[LDA] GaSe (P-6m2), sheet, 1 layer: calculated direct band gap = 2.286 eV [measured: bulk GaSe (P-6m2): smallest direct gap 2.13 eV (10 K, quoted from Cingolani 1988)]